Q: What does rev-vdW-DF2 give for NiSe (P4/nmm)?
A: The cell volume per atom is 17 Å3/atom.
As measured, NiSe (P63/mmc) has a volume of 15.55 Å³/atom (diffraction).

Q: What does DFT-PBEsol give for Co4Pt3Pd (Pmmm)?
A: The cell volume per atom is 13 Å3/atom.

Q: What does DFT-PBEsol give for CuGaSSe (P3m1) (uniaxially strained by +0.75% along [0001])?
A: The cell volume per atom is 20 Å3/atom.

Q: What does DFT-PBEsol give for SnSi3Ge4 (Pmm2)?
A: The cell volume per atom is 23 Å3/atom.

Q: What does MACE-MPA-0 (machine-learned potential) give for CdHgSTe (P3m1) (+1.2% uniaxial strain along [0001])?
A: The cell volume per atom is 32 Å3/atom.

Q: What does PBE+D3(BJ) give for cubic CsPbBr3 (Pm-3m) (+3% uniaxial strain along [110])?
A: The cell volume per atom is 42 Å3/atom.
In the lab, unstrained CsPbBr3 (Pm-3m) shows a volume of 40.45 Å³/atom (diffraction).

Q: What does DFT-PBEsol give for W3MoO12 (Pmm2) (-1.5% uniaxial strain along [001])?
A: The cell volume per atom is 14 Å3/atom.

Q: What does optB88-vdW give for cubic Laves phase CaNi2 (pressure: 1.5 GPa)?
A: The cell volume per atom is 15 Å3/atom.

Task: estimate the GFN1-xTB (tight binding) result for zinc-blende GaP (F-43m).
Answer: cell volume per atom 23 Å3/atom
In the lab, it shows a volume of 20.24 Å³/atom (diffraction).

Q: What does DFT-PBE give for TiSe2 (Pca21) (pressure: 2 GPa)?
A: The cell volume per atom is 20 Å3/atom.
As measured, TiSe2 (P-3m1) at ambient pressure has a volume of 21.60 Å³/atom (diffraction).

Q: What does PET-OMAD-S (machine-learned potential) give for Sc5AlN6 (Cm)?
A: The cell volume per atom is 13 Å3/atom.

Task: estimate the DFT-PBEsol result for LiAgIn2Te4 (I-4).
Answer: cell volume per atom 33 Å3/atom

Task: estimate the MACE-MPA-0 (machine-learned potential) result for TiWO5 (I4mm).
Answer: cell volume per atom 18 Å3/atom

Q: What does MACE-MPA-0+D3(BJ) (machine-learned potential) give for Y4MgZnSe8 (F-43m) (at 0.5 GPa)?
A: The cell volume per atom is 27 Å3/atom.

Q: What does PET-OMAD-S (machine-learned potential) give for InGaS3 (R3c) (under biaxial strain of +0.8% in the (0001) plane)?
A: The cell volume per atom is 20 Å3/atom.

Task: estimate the PET-MAD-S 1.6 (machine-learned potential) result for SiC (Cm).
Answer: cell volume per atom 11 Å3/atom
In experiments on SiC (51-layer polytype, R3m), the volume is 10.34 Å³/atom (diffraction).

Q: What does DFT-PBE give for MnFePd (Cm)?
A: The cell volume per atom is 13 Å3/atom.

Task: estimate the PET-OMat-S (machine-learned potential) result for YSc2Al3N6 (Cm).
Answer: cell volume per atom 11 Å3/atom

Task: estimate the PET-OMat-S (machine-learned potential) result for GaB3P4 (P-43m).
Answer: cell volume per atom 14 Å3/atom

Task: estimate the vdW-DF2 result for rhombohedral Ba2BiTaO6 (under biaxial strain of -2% in the (0001) plane).
Answer: cell volume per atom 17 Å3/atom

Q: What does DFT-PBEsol give for Ba2HfZrO6 (P4/mmm) (-1.6% biaxial strain in the (110) plane)?
A: The cell volume per atom is 14 Å3/atom.

Task: estimate the DFT-PBE result for hexagonal ZnS (B4-type starting model).
Answer: cell volume per atom 21 Å3/atom
In experiments on ZnS (P63mc), the volume is 19.81 Å³/atom (diffraction).

Q: What does GFN1-xTB (tight binding) give for TaNb3S4Se4 (P3m1)?
A: The cell volume per atom is 17 Å3/atom.

Q: What does DFT (LDA) give for AlN (P63/mmc)?
A: The cell volume per atom is 8 Å3/atom.
Experimentally, AlN (P63mc) has a volume of 10.43 Å³/atom (diffraction).